| Crystal | Symmetry | Case | Method | Remark | Result | expt. |
|---|---|---|---|---|---|---|
| Mg2HgZn2Se5 | Cm | neutral Zn vacancy (site 1 of 2), 30-atom cell | PBEsol | doubtful | net magnetic moment of the simulation cell (spin only) 0.168 μB; highest spin moment of any atom 0.028 μB | - |
| Mn$_{2}$Ba$_{2}$As$_{2}$N | C2/m, monoclinic | - | HSE06 | - | calculated VBM–CBM gap 0.0 eV | - |
| Ti2VSn | - | (110) film, about 12 Å thick (on the ordered crystal's own axes), with Si for the outermost Sn | r²SCAN | - | calculated VBM–CBM gap 0.0 eV | - |
| MgCu2SiS4 | Pmn21 | Pd substituting for Cu, 1 in 8 | HSE06 | - | calculated widest band gap in the vicinity of the Fermi level 1.479 eV; calculated HOMO-LUMO energy gap ΔE$_{HL}$ 1.414 eV; net magnetic moment of the simulation cell (spin only) 1 μB; highest spin moment of any atom 0.572 μB | undoped MgCu2SiS4 (Pmn21): band gap = 3.2 eV (powder, UV/Vis/NIR diffuse reflectance) |
| LiFrPo | P4/nmm, tetragonal | - | PBEsol | - | lowest ω$_{opt}$(Γ) (< 0 if imaginary) 35.51 1/cm | - |
| Sn$_{3}$Ge$_{2}$ | R3m, rhombohedral | - | PET-OMAD-S (machine-learned potential) | - | Voigt–Reuss–Hill shear modulus 21.47 GPa; modulus of elasticity (Hill average) 55.73 GPa; c$_{11}$ 77.93 GPa; c$_{12}$ 30.50 GPa; c$_{13}$ 27.50 GPa; c$_{33}$ 86.06 GPa | - |
| AgAsO$_{3}$(110) slab | C2/m, monoclinic | 16.3 Å film | HSE06 | - | E$_{vac}$ − E$_{VBM}$ 7.1 eV | - |
| Mn$_{3}$Hf$_{2}$Ge | P6$_{3}$/mmc, hexagonal | - | r²SCAN | doubtful: the cell is unstable against strain in DFT | Voigt–Reuss–Hill shear modulus 85.64 GPa; modulus of elasticity (Hill average) 158.8 GPa; c$_{11}$ 169.1 GPa; c$_{12}$ -0.51 GPa; c$_{13}$ -14.73 GPa; c$_{33}$ 141.2 GPa | - |
| Sn$_{2}$HfBa$_{3}$O$_{9}$ | P$\bar{3}$m1, trigonal | strontium substitutional on barium ($\mathrm{Sr_{Ba}}$) (site 2 of 2), 1 in 9 | r²SCAN | - | lattice parameter a 5.852 Å; cell length c 7.169 Å; average nearest-neighbor distance at the 12-coordinate dopant site 2.896 Å; relative change in volume per atom -0.534 % | - |
| CdI2-type CaI$_{2}$ | P$\bar{3}$m1, trigonal | - | r2SCAN+D3(BJ)-ATM | - | calculated VBM–CBM gap 4.0 eV | band gap = 6.0 eV |
| Nb$_{2}$Lu$_{5}$LaO$_{14}$ | C2/m, monoclinic | - | r²SCAN | doubtful | CBM effective mass 2.11 m0 | - |
| Ti$_{4}$HfC$_{2}$N$_{3}$ | R3m, rhombohedral | neutral titanium vacancy ($\mathrm{V_{Ti}}$) (site 4 of 4), 40-atom cell | r²SCAN | - | average displacement of first-nearest-neighbor atoms away from the defect site 0.084 Å; largest displacement of a host atom 0.105 Å | - |
| HoCr6Ge6 | P6/mmm | Si substituting for Ge (site 2 of 3), 16.7% Si | PBEsol+DMFT | - | largest lasting magnetic moment of any d shell in the paramagnetic regime 0.386 μB; largest instantaneous d-electron local moment 1.971 μB | - |
| Mo$_{4}$W$_{2}$TaTi$_{2}$(100) slab | C2/m, monoclinic | 12.7 Å film | PBEsol | - | calculated VBM–CBM gap 0.0 eV | - |
| Al$_{5}$CuCo$_{2}$Ru$_{2}$ | P4/mmm, tetragonal | neutral ruthenium on the aluminum site ($\mathrm{Ru_{Al}}$) (next to 6 Al, 4 Cu and 4 Ru), 40-atom cell, from the pure elements | LDA | doubtful: it includes the strain energy of another functional's geometry | defect formation energy 2.0 eV | - |
| GaIn$_{3}$TeSe$_{3}$ | Pm, monoclinic | 2D sheet, 2 layers | rev-vdW-DF2 | - | calculated VBM–CBM gap 0.9 eV | - |
| La3YGa4 | P4/mmm | neutral La vacancy (8-fold site), 32-atom cell, from the pure elements | r2SCAN+SOC | doubtful: it includes the strain energy of another functional's geometry | defect formation energy 2.5 eV | - |
| BaAu2SnSe4 | I222 | - | HSE06 | - | ΔH$_{f}$ -0.8 eV atom⁻¹ | - |
| VTe$_{2}$ | P$\bar{3}$m1, trigonal | titanium substitutional on vanadium ($\mathrm{Ti_{V}}$), 1 in 9 | LDA | - | N(E) within ~0.4 eV of E$_{F}$ 0.776 states/eV per atom; spin polarisation in the vicinity of the Fermi level 11.34 %; net magnetic moment of the simulation cell (spin only) 4.967 μB; highest spin moment of any atom 0.721 μB | - |
| Cd$_{3}$MgSe$_{4}$ | P$\bar{4}$3m, cubic | bismuth substitutional on selenium ($\mathrm{Bi_{Se}}$), 1 in 16 | vdW-DF-C09 | doubtful: it includes the strain energy of another functional's geometry | substitution energy E$_{sub}$ 3.1 eV | - |
| Ti3TaAl2N2 | P3m1 | S substituting for N (next to 3 Ta and 3 Ti), 1 in 8 | r²SCAN | - | lattice parameter a 3.013 Å; cell length c 13.86 Å; average nearest-neighbor distance at the 6-coordinate dopant site 2.292 Å; relative change in volume per atom 2.857 % | - |
| AlCo$_{4}$W(10$\bar{1}$0) slab | P$\bar{3}$m1, trigonal | 4.0 Å film | MACE-MPA-0 (machine-learned potential) | - | surface formation energy 2.3 J m-2 | - |
| TeO$_{2}$ | C2/c, monoclinic | vanadium substitutional on tellurium, 1 in 8 | HSE06 | doubtful: it includes the strain energy of another functional's geometry | substitution energy E$_{sub}$ -3.7 eV | - |
| CsGaCl3 | P-1 | (010) surface, 13.3 Å film | HSE06 | - | calculated VBM–CBM gap 5.0 eV | - |